Computed values

Hf$_6$In$_2$N (Fm-3m) / DFT (r2SCAN) / cell volume per atom 19 Å³/atom
MgZrI$_6$ (P-31c) / r2SCAN+rVV10 / cell volume per atom 38 Å³/atom
orthorhombic MnNiGe (Pnma) / DFT (r2SCAN) / cell volume per atom 13 Å³/atom
V$_2$Te$_2$O$_9$ (Fdd2) / hybrid DFT (HSE06) / cell volume per atom 14 Å³/atom [observed: volume 13.21 Å³/atom (diffraction)]